First-principles data

With rVV10, we obtain for PdTeSe (P3m1) (1 + 1 superlattice) a θ_D from the mean sound velocity of 192.3 K. As measured, PdTeSe (alloy, CdI2-type 1T, Se/Te disordered, P-3m1) has a Debye temperature of 213 K (calorimetric, specific heat).